Pt-Cd compound Pt₃Cd (Pm-3m, No. 221), ε_biax = -0.8% in the (001) plane by DFT-r2SCAN -> volume 16.0 Å3/atom
NaSrAlH₆ (sodium strontium aluminum hydride) (F-43m, No. 216) by DFT-PBEsol -> volume 10.8 Å3/atom
CdZn₂S₃ (cadmium zinc sulfide) (Cc, No. 9), under 4 GPa by PET-OMat-S (machine-learned potential) -> volume 20.8 Å3/atom
Cs₂SrPb₂Se₄ (cesium strontium lead selenide) (C2/m, No. 12), ε_biax = -1.5% in the (001) plane by DFT-PBEsol -> volume 34.6 Å3/atom
HfPt2S5Se (P3m1) by r2SCAN+D3(BJ) -> volume 20.3 Å3/atom
TaNbSi₃C₅ (P3m1, No. 156) by HISS+SOC -> volume 11.7 Å3/atom
Zn-In compound ZnIn₂ (I4/mcm, No. 140) by r2SCAN+SOC -> volume 22.0 Å3/atom
Ga2Al3PSb4 (R3m) by DFT-PBEsol -> volume 27.1 Å3/atom
Y₃Se₂SF₃ (R32, No. 155) by DFT-r2SCAN -> volume 17.8 Å3/atom
ZrNi₂B₂ (zirconium nickel boride) (I4/mmm, No. 139) by DFT-r2SCAN -> volume 10.3 Å3/atom
In₇AlN₈ (indium aluminum nitride) (P3m1, No. 156) by DFT-PBEsol -> volume 14.8 Å3/atom
MgFeF₆ (magnesium iron fluoride) (R-3, No. 148), ε_biax = +1.6% in the (0001) plane by DFT-PBEsol (remark: doubtful: two programs disagree under PBEsol) -> volume 13.0 Å3/atom
InAsSb2Se2Te4 (Pm) by r2SCAN+D3(BJ) -> volume 29.0 Å3/atom
AgGa₄AlTe₈ (silver gallium aluminum telluride) (P-42m, No. 111) by r2SCAN+SOC -> volume 31.6 Å3/atom
YZrSb₂ (yttrium zirconium antimonide) (C2/m, No. 12) by DFT-HSE06 -> volume 26.7 Å3/atom
zeta′-Au₅Sn, under 5 GPa by DFT-r2SCAN -> volume 17.8 Å3/atom; vs experiment: Au5Sn (R32) at ambient pressure: volume = 17.88 Å³/atom (diffraction)
SrCuO₆I (P312, No. 149) by SevenNet-0+D3(BJ) (machine-learned potential) -> volume 13.8 Å3/atom
Al₄NP₂Sb (P-4m2, No. 115), ε_biax = +1.6% in the (110) plane by SOGGA -> volume 19.1 Å3/atom
Mo₄ZnGaC₂ (molybdenum zinc gallium carbide) (P-6m2, No. 187) by PET-MAD-S 1.6 (machine-learned potential) -> volume 13.3 Å3/atom
Cu-Sn-Bi compound CuSnBi (F-43m, No. 216) by HSE12 -> volume 24.3 Å3/atom
YAuGe (yttrium gold germanide) (P6₃mc, No. 186) by DFT-PBEsol -> volume 20.3 Å3/atom; vs experiment: volume = 20.52 Å³/atom (diffraction)
Ga₄PBi₃ (R3m, No. 160) by DFT-r2SCAN -> volume 28.9 Å3/atom
Cs₃AuCl₂ (cesium gold chloride) (I4/mmm, No. 139) by MACE-MPA-0 (machine-learned potential) -> volume 45.2 Å3/atom
Ga₅PAs₄ (I-4m2, No. 119) by PET-OMAD-S (machine-learned potential) -> volume 22.2 Å3/atom
Fe₂Sb₂O₇ (C2/m, No. 12) by DFT-r2SCAN (remark: not the ground state) -> volume 14.0 Å3/atom
germanium(IV) selenide (P4₂/mnm, No. 136) by DFT-PBEsol -> volume 23.2 Å3/atom
Pt (Cmcm) by SG4 -> volume 15.1 Å3/atom; vs experiment: Pt (Fm-3m): volume = 15.09 Å³/atom (diffraction)
InGaS₃ (indium gallium sulfide) (Cmc2₁, No. 36) by rVV10 -> volume 23.1 Å3/atom
AgCNS (Cm, No. 8) by DFT-PBEsol (remark: doubtful: it relaxed to a cell whose proportions differ from the given one's by over 8%) -> volume 21.7 Å3/atom; vs experiment: AgCNS (C2/c): volume = 17.71 Å³/atom (diffraction)
YTlS₂ (yttrium thallium sulfide) (R-3m, No. 166) by DFT-r2SCAN -> volume 26.2 Å3/atom
PdIrGe (P63mc) by optB88-vdW -> volume 15.8 Å3/atom
BaLa₂SnO₆ (barium lanthanum tin oxide) (R3, No. 146) by DFT-r2SCAN -> volume 16.9 Å3/atom